DFT results

M'-LuTaO4 (space group P2/c) by LAK -> hole mass (harmonic mean over directions) 2.051 m_e
trigonal Mn2Sb2Te5 (space group P-3m1), under uniaxial strain of +1.5% in the [11-20] direction, other dimensions fixed by PBE+D3(BJ) -> net moment 1.08 μB/atom
ordered Hf0.5Zr0.5BiBr, 2D sheet by LDA -> work function 4.47 eV
WO3 (space group Pm-3m) by vdW-DF-cx -> theoretical smallest direct gap 1.559 eV; vs measured: WO3 (P21/c): smallest direct gap 3.5 eV (direct optical gap, photoelectrochemical)
rhombohedral AlBAs2 (space group R3m), keeping the AlBP2 lattice by GGA-PBEsol -> lowest optical phonon at the zone centre (negative if imaginary) 55.35 cm⁻¹
Zn2NBr, 2D sheet, under an in-plane biaxial strain of -1% by LDA -> electron affinity 3.03 eV
rhombohedral Fe5CuSe6 (space group R-3) by GGA-PBE -> density of states within about 0.4 eV of the Fermi level 0.955 states/eV per atom, spin polarisation near the Fermi level -34.94 %, largest spin moment on one atom 2.604 μB
rhombohedral ScYO3 (space group R3c), [0001] axis strained uniaxially by -2.25% by LDA -> hole mass (harmonic mean over directions) 1.269 m_e, energy relative to the unstrained cell 3.143 meV/atom, uniaxial stress, positive in tension -3.368 GPa
WMoSe2Te2 (space group P3m1), -1.5% biaxial strain in the (0001) plane by PBE+D3(BJ) -> hole mass (harmonic mean over directions) 1.196 m_e, energy relative to the unstrained cell 6.264 meV/atom, mean in-plane stress, positive in tension -3.027 GPa
Al2SeS, sheet, +1% biaxial strain in its plane by r²SCAN -> mean electron mass 0.50 m_e
BaSr2Ti3O9 (space group P4/mmm), -1.6% biaxial strain in the (001) plane by rigid-ion Morse (force field) -> volume 12.1 Å³/atom
orthorhombic cupric oxide (CuO) (space group Cmce), (001) in-plane biaxial strain of +2.4% by LDA -> density of states within about 0.2 eV of the Fermi level 0.792 states/eV per atom
tetragonal MgIn3 (space group I4/mmm) by GGA-PBE -> density 6.013 g/cm³, mean distance to the nearest neighbour 3.257 Å, lattice constant a 4.606 Å, lattice constant c 9.599 Å, shortest distance from In to another atom 3.257 Å
Pd3IrPt2Ge3 (space group Pm), -3% biaxial strain in the (010) plane by PET-OMat-S (machine-learned potential) -> energy relative to the unstrained cell 15.60 meV/atom, mean in-plane stress, positive in tension -5.863 GPa
GeSi3 (space group P2/m), -2.4% biaxial strain in the (100) plane by GGA-PBEsol -> volume 19.9 Å³/atom
W3MoSe6Te2 (space group P3m1), +0.75% biaxial strain in the (0001) plane by GLLB-SC (remark: doubtful) -> mean electron mass 0.57 m_e
trigonal ordered Ta0.5Nb1.5SiC3 (space group P3m1) by r²SCAN -> density 6.304 g/cm³, mean distance to the nearest neighbour 1.995 Å, lattice constant a 3.278 Å, lattice constant c 16.64 Å, mean distance from the Ta site to its 4 nearest neighbours 2.076 Å
tetragonal ordered HgTe0.5S0.5 (space group P-4m2) by TASK -> theoretical band gap 0.00 eV
tetragonal MnCoB2 (space group I-4m2) by LDA -> energy of formation -0.53 eV/atom
TiMoAlC (space group P-3m1), +3% biaxial strain in the (0001) plane, other dimensions held by GGA-PBEsol -> mean distance to the nearest neighbour 2.294 Å, shortest distance from Ti to its first shell of neighbours 2.123 Å, longest distance from Ti to its first shell of neighbours 2.123 Å
monoclinic PtNiCu2 (space group C2/m), (010) in-plane biaxial strain of +3% by GGA-PBE -> lattice constant a 8.931 Å, lattice constant b 2.620 Å, lattice constant c 4.599 Å, density 11.99 g/cm³, mean distance to the nearest neighbour 2.603 Å, shortest distance from Ni to its first shell of neighbours 2.613 Å
InGaSe2Te (space group R3m) by PET-OMat-S (machine-learned potential) (remark: doubtful: it includes the strain energy of another functional's geometry) -> energy of formation -0.34 eV/atom
β-quartz silica, (0001) in-plane biaxial strain of +0.8% by PET-MAD-S 1.6 (machine-learned potential) -> lowest optical phonon at the zone centre (negative if imaginary) -67.16 cm⁻¹
AlH3 (space group R-3c) by GW (G₀W₀@PBE) -> theoretical band gap 4.26 eV; vs measured: optical gap 3.72 eV (powder, UV-vis diffuse reflectance absorption edge)